Calculated properties

With PET-MAD-S 1.6+D3(BJ) (machine-learned potential), we obtain for wurtzite GaP [P63mc] an elastic tensor component C44 of 41.48 GPa, a Poisson's ratio (Hill) of 0.244, an estimated Vickers hardness (empirical correlation) of 7.703 GPa, a longitudinal wave speed cL in a polycrystal of 5.991 km/s, a S-wave velocity of the polycrystalline material of 3.488 km/s and a Debye characteristic temperature from elastic data of 424.9 K. When GaP (F-43m) is measured, the Poisson's ratio is 0.31 (single crystal), the Knoop hardness is 945 kgf/mm² (300 K), the longitudinal speed of sound is 6.32 km/s (298 K) and the transverse speed of sound is 3.75 km/s. When GaP (zincblende, F-43m) is measured, the Debye temperature is 445 K. Calculations on rhombohedral Ru8GeSi7 [R3] with SevenNet-l3i5 (machine-learned potential) yield an elastic tensor component C44 of 48.61 GPa, a Poisson's ratio (Hill) of 0.311, a longitudinal wave speed cL in a polycrystal of 4.898 km/s, a S-wave velocity of the polycrystalline material of 2.563 km/s and a Debye characteristic temperature from elastic data of 358.1 K. With MEAM (force field), we obtain for Fe4Ni [R-3m] an elastic tensor component C44 of 41.78 GPa, a Poisson's ratio (Hill) of 0.365, a longitudinal wave speed cL in a polycrystal of 5.515 km/s, a S-wave velocity of the polycrystalline material of 2.540 km/s and a Debye characteristic temperature from elastic data of 375.8 K. Calculations on hexagonal GaInBi2O6 [P-6m2] with MACE-MPA-0 (machine-learned potential) yield an elastic tensor component C44 of 69.72 GPa. With GFN1-xTB (tight binding), we obtain for Sn6S [P-31c] an elastic tensor component C44 of 36.20 GPa. With PET-MAD-S 1.6 (machine-learned potential), we obtain for trigonal GaIn2As3 [P3m1] an elastic tensor component C44 of 26.09 GPa, a Poisson's ratio (Hill) of 0.285, an estimated Vickers hardness (empirical correlation) of 4.343 GPa, a longitudinal wave speed cL in a polycrystal of 4.188 km/s, a S-wave velocity of the polycrystalline material of 2.296 km/s and a Debye characteristic temperature from elastic data of 255.3 K. Calculations on CaF2-type NiSi2 with r²SCAN yield an elastic tensor component C44 of 88.83 GPa. With MACE-MPA-0+D3(BJ) (machine-learned potential), we obtain for rhombohedral AlYO3 [R-3] an elastic tensor component C44 of 75.91 GPa, a Poisson's ratio (Hill) of 0.322, a longitudinal wave speed cL in a polycrystal of 7.544 km/s, a S-wave velocity of the polycrystalline material of 3.867 km/s and a Debye characteristic temperature from elastic data of 574.0 K. When AlYO3 (Pnma) is measured, the longitudinal speed of sound is 8.127 km/s (isotropic value from measured K). When AlYO3 (perovskite structure, Pnma) is measured, the transverse speed of sound is 4.57 km/s (polycrystal). Calculations on Mg5S4Te [R3m] with PET-OMAD-S+D3(BJ) (machine-learned potential) yield an elastic tensor component C44 of 13.14 GPa. Calculations on HgCd3Zn3Se7 [R3m] with PET-OMAD-S (machine-learned potential) yield an elastic tensor component C44 of 17.25 GPa, a Poisson's ratio (Hill) of 0.341, a longitudinal wave speed cL in a polycrystal of 3.682 km/s, a S-wave velocity of the polycrystalline material of 1.810 km/s and a Debye characteristic temperature from elastic data of 205.1 K. With GGA-PBEsol, we obtain for TaAs [I41md] (on the lattice of TaP) an elastic tensor component C44 of 108.2 GPa, a Poisson's ratio (Hill) of 0.316, a longitudinal wave speed cL in a polycrystal of 5.730 km/s, a S-wave velocity of the polycrystalline material of 2.975 km/s and a Debye characteristic temperature from elastic data of 397.9 K. With PET-OMAD-S (machine-learned potential), we obtain for Cs2GeBrI5 [I4mm] an elastic tensor component C44 of 6.44 GPa. Calculations on Pt [Fm-3m] with r²SCAN yield an elastic tensor component C44 of 62.33 GPa. Experiment gives it a C44 of 73.4 GPa (single crystal, 300 K, inelastic X-ray scattering). With PET-OMat-S (machine-learned potential), we obtain for VSi4C5 [P3m1] an elastic tensor component C44 of 84.35 GPa. Calculations on wurtzite InAs with GFN1-xTB (tight binding) yield an elastic tensor component C44 of 11.30 GPa, a Poisson's ratio (Hill) of 0.373, an estimated Vickers hardness (empirical correlation) of 2.216 GPa, a longitudinal wave speed cL in a polycrystal of 3.600 km/s, a S-wave velocity of the polycrystalline material of 1.618 km/s and a Debye characteristic temperature from elastic data of 178.7 K. Measurements on InAs (F-43m) find a Poisson's ratio of 0.282 (isotropic average of measured elastic constants), a longitudinal speed of sound of 4.35 km/s and a transverse speed of sound of 2.35 km/s. Measurements on InAs (sphalerite, F-43m) find a Vickers hardness of 3.3 GPa and a Debye temperature of 249 K. With SevenNet-l3i5 (machine-learned potential), we obtain for rhombohedral Cd2ReDy4Li [R-3m] an elastic tensor component C44 of 10.59 GPa.